First-principles data

## B1 Co1 (No. 63)
r²SCAN results
density: 7.595 g/cm³
mean nearest-neighbour distance: 1.942 Å
a: 2.841 Å
lattice parameter b: 7.122 Å
c lattice constant: 3.014 Å
⟨d⟩ from the Co site to its 7 NNs: 2.098 Å
experiment: B1 Co1 (Pnma): density 7.25 g/cm³ (single crystal, 291 K, specific gravity)

## Rh3Hg2Sb (P-3m1)
r²SCAN results
density of states within about 0.2 eV of the Fermi energy: 0.684 states/eV per atom

## Rh3Ga (Pm-3m)
MACE-MPA-0 (machine-learned potential) results
isotropic shear modulus μ (Hill approximation): 79.15 GPa
Hill-averaged Young's modulus: 212.5 GPa
c11: 282.5 GPa
c12: 196.0 GPa
c44: 118.5 GPa
Hill-averaged Poisson ratio: 0.343

## Au2 Ti1 Zn1 (No. 123), on the lattice of ScAu2Zn
OFR2 results
net magnetic moment μ: 0.25 μB/atom

## Hf1 Se2 Te2 W1 (No. 156)
HSE results
density of states within about 0.2 eV of the Fermi energy: 0.153 states/eV per atom

## Al1 Ga1 N1 P1 (No. 115)
HSE results
isotropic shear modulus μ (Hill approximation): 74.45 GPa
Hill-averaged Young's modulus: 187.2 GPa
c11: 249.4 GPa
c12: 45.44 GPa
c13: 96.51 GPa
c33: 180.9 GPa

## Mo1 Ta2 W4 (No. 166), +0.8% uniaxial strain along [0001]
r²SCAN results
density of states within about 0.2 eV of the Fermi energy: 0.358 states/eV per atom
energy relative to the unstrained structure: 0.748 meV atom⁻¹
σ (uniaxial, tension positive): 1.857 GPa

## YZr2Al (P4/mmm)
SevenNet-l3i5 (machine-learned potential) results
c44: 25.62 GPa
Hill-averaged Poisson ratio: 0.345
speed of sound (longitudinal, polycrystalline): 4.421 km s⁻¹
shear sound speed (polycrystalline): 2.150 km s⁻¹
θ_D from elastic constants: 252.9 K

## As3 Ga4 In1 Sb2 (No. 160)
PET-OMat-S (machine-learned potential) results
isotropic shear modulus μ (Hill approximation): 27.88 GPa
Hill-averaged Young's modulus: 70.08 GPa
c11: 84.78 GPa
c12: 28.59 GPa
c13: 26.06 GPa
c33: 102.4 GPa

## In1 Y2 Zn1 (No. 225), +1% biaxial strain in the (110) plane
GGA-PBEsol results
remark: without LO-TO splitting
highest-frequency Γ mode without LO–TO splitting: 156 cm⁻¹

## As1 B5 N4 (No. 119)
GGA-PBEsol results
remark: without LO-TO splitting
highest-frequency Γ mode without LO–TO splitting: 1095 cm⁻¹

## F1 La1 O3 Se1 (No. 11)
GGA-PBEsol results
average volume per atom: 19.1 Å^3/atom

## β-SrAl2O4 (No. 182)
MVS results
conduction-band effective mass: 0.47 m_e

## Co1 Ge1 Zr2 (No. 11)
HSEsol results
density of states within about 0.2 eV of the Fermi energy: 0.748 states/eV per atom

## C1 Si1 (No. 136), -1.6% biaxial strain in the (001) plane
GFN1-xTB (tight binding) results
calculated band-gap energy: 3.05 eV
experiment: unstrained C1 Si1 (21R): band gap 2.85 eV (4 K, indirect, exciton energy gap (exciton binding energy not added))

## CaSn3PbS5 (Imm2)
r²SCAN results
E_form: -0.87 eV per atom

## fluorite-type LuH2 (Fm-3m)
GGA-PBEsol results
ρ(300 K): 11.5 micro-ohm cm
experiment: resistivity 9.3 μΩ cm (cubic fluorite, 295 K, four-probe resistivity)

## AgSb (I41/amd)
HSE results
remark: doubtful
mean carrier speed at the Fermi energy: 8.898 10⁵ m/s

## Li (Im-3m)
SCAN results
calculated band-gap energy: 0.00 eV
experiment: band gap 0 eV (bcc, a metal, no gap)

## In4BSb5 (Imm2)
LDA results
remark: doubtful: it includes the strain energy of another functional's geometry
E_form: 0.12 eV per atom

## ordered SrSe0.5Te0.5 (No. 123)
LDA results
remark: doubtful: it includes the strain energy of another functional's geometry
energy difference ΔE with respect to the R-3m phase: 26.77 meV atom⁻¹

## Be1 Cd3 Se1 Te3 (No. 8)
r²SCAN results
remark: doubtful
one-third of the trace of the high-frequency dielectric tensor: 7.106
direction-averaged n(0): 2.666

## Ni5BiTe2 (I4/mmm)
PBEsol+DMFT results
largest persistent d-electron local moment in the paramagnet: 0.094 Bohr magnetons
largest instantaneous d-electron local moment: 0.975 Bohr magnetons
quasi-particle mass in units of the bare band mass: 1.408

## Cd2 In1 K1 Se1 Te3 (No. 8)
GGA-PBEsol results
remark: doubtful: the cell and its end members may not have kept one structure
mixing energy relative to KCd2InSe4 and KCd2InTe4 in the I-42m structure: -8.039 meV atom⁻¹